First-principles data

Crystal; Symmetry; Theory; Remark; Result; expt.
Bi₂Ge₃O₉; P6₃/m, No. 176; DFT-PBEsol; -; formation energy -1.6 eV atom⁻¹; -
CeSn3; Pm-3m; vdW-DF2; -; unit-cell parameter a 4.950 angstrom; a = 4.72 Å (cubic)
NiAs-type PbPt; -; revPBE+D3; -; "unit-cell parameter a 4.284 angstrom; unit-cell edge length c 5.494 angstrom"; a = 4.25, c = 5.46 Å (NiAs type (B8))
matlockite-type bismuth chloride oxide; -; hybrid DFT (HSE06); -; "unit-cell parameter a 3.869 angstrom; unit-cell edge length c 7.963 angstrom"; a = 3.886 Å (powder)
cobalt carbonate (CoCO₃); R-3c, No. 167; r2SCANh; -; K_0 138 GPa; bulk modulus 125 GPa (calcite structure, powder, 300 K, high-pressure energy-dispersive XRD)
Heusler SnMnRh₂; Fm-3m, No. 225; BLYP; -; volume 16 Å^3/atom; volume 15.20 Å³/atom (diffraction)
Zn₂CaN₂; P-3m1, No. 164; AM05; -; volume 12 Å^3/atom; -
Tb₂Ba₃P₄S₁₆; Pbcn, No. 60; revPBE; 4f levels left out; calculated band gap 2.5 eV; -
cesium metavanadate (CsVO₃); Pbcm, No. 57; PBE+D3; -; volume 20 Å^3/atom; volume 19.11 Å³/atom (diffraction)
hexagonal La2O2S; P-3m1; revPBE+D3; -; volume 19 Å^3/atom; volume 19.70 Å³/atom (diffraction)
cyanospinel potassium tetracyanomercurate; -; rev-vdW-DF2; -; calculated smallest direct band-gap energy E_g,dir 5.86 eV; -
Ruddlesden-Popper Sr2TiO4; I4/mmm; DFT-PBEsol; -; volume 13 Å^3/atom; volume 13.58 Å³/atom (diffraction)
manganese phosphorus triselenide (MnPSe₃); R-3, No. 148; HSEsol; -; spin moment per Mn atom 4.47 μB; ordered moment 3.6 μB (for Mn, 1.5 K, neutron powder diffraction)
lanthanum hexaboride (LaB₆); Pm-3m, No. 221; AM05; -; unit-cell parameter a 4.128 angstrom; a = 4.153 Å (cubic, CsCl type)
Mn4Nb2O9; P-3c1; DFT-PBE; -; spin moment per Mn atom 3.96 μB; ordered moment 5 μB (ordered corundum, for Mn)
C15 Co₂Zr; Fd-3m, No. 227; MS2; -; formation energy -0.3 eV atom⁻¹; formation enthalpy -107 kJ/mol (298 K, direct synthesis calorimetry)
MgBa₃Sb₂O₉; P6₃/mmc, No. 194; DFT (r2SCAN); -; "unit-cell parameter a 5.859 angstrom; unit-cell edge length c 14.459 angstrom"; a = 5.844, c = 14.409 Å (diffraction)
thallium tetrathiophosphate (Tl₃PS₄); Pnma, No. 62; r2SCAN0; -; "unit-cell parameter a 8.891 angstrom; b 11.015 angstrom; unit-cell edge length c 9.115 angstrom"; a = 8.733, b = 10.849, c = 8.959 Å (diffraction, on the paper's own axes)
rutile-type magnesium hydride; -; HSE06+D3; -; calculated smallest direct band-gap energy E_g,dir 5.93 eV; -
B2 OsTi; Pm-3m, No. 221; AM05; -; unit-cell parameter a 3.057 angstrom; a = 3.077 Å (B2)
marshite (copper iodide); -; DFT (r2SCAN); -; TO phonon frequency at Γ 130 cm⁻¹; zone-centre TO phonon 16.6 meV (zincblende, 4 K)
Al₂Fe₃Si₃O₁₂ garnet; -; hybrid DFT (HSE06); -; calculated smallest direct band-gap energy E_g,dir 3.89 eV; -
Al₅Co₂; P6₃/mmc, No. 194; vdW-DF2; -; magnetic moment 0.0 μ_B/atom; -
cadmium chloride (CdCl₂); R-3m, No. 166; revPBE+D3; -; ω_max(Γ) with LO-TO splitting 230 cm⁻¹; -
zinc aluminate spinel; Fd-3m, No. 227; revPBE+D3; -; formation energy -2.6 eV atom⁻¹; formation enthalpy -493.6 kcal/mol (gahnite, 298 K)
Ca2AlNbO6; P21/c; r2SCANh; -; calculated smallest direct band-gap energy E_g,dir 4.98 eV; -
Ca2MgSi2O7; P-421m; optB88-vdW; -; formation energy -3.2 eV atom⁻¹; formation enthalpy -926.2 kcal/mol (akermanite, 298 K)
rutile magnesium fluoride; -; MS2; -; volume 11 Å^3/atom; volume 10.73 Å³/atom (diffraction)
fayalite (iron orthosilicate); -; r2SCAN0; -; spin moment per Fe atom 3.52 μB; ordered moment 4.27 μB (olivine, for Fe, 40 K, neutron powder diffraction)
Sn₂BaS₅; Pccn, No. 56; r2SCAN0; -; formation energy -1.1 eV atom⁻¹; -
olivine-type beryllium aluminate; -; hybrid DFT (HSE06); -; formation energy -3.1 eV atom⁻¹; formation enthalpy -2301 kJ/mol (298 K, Kubaschewski's thermochemical tables)
olivine lithium nickel phosphate; -; vdW-DF-cx; -; formation energy -1.9 eV atom⁻¹; -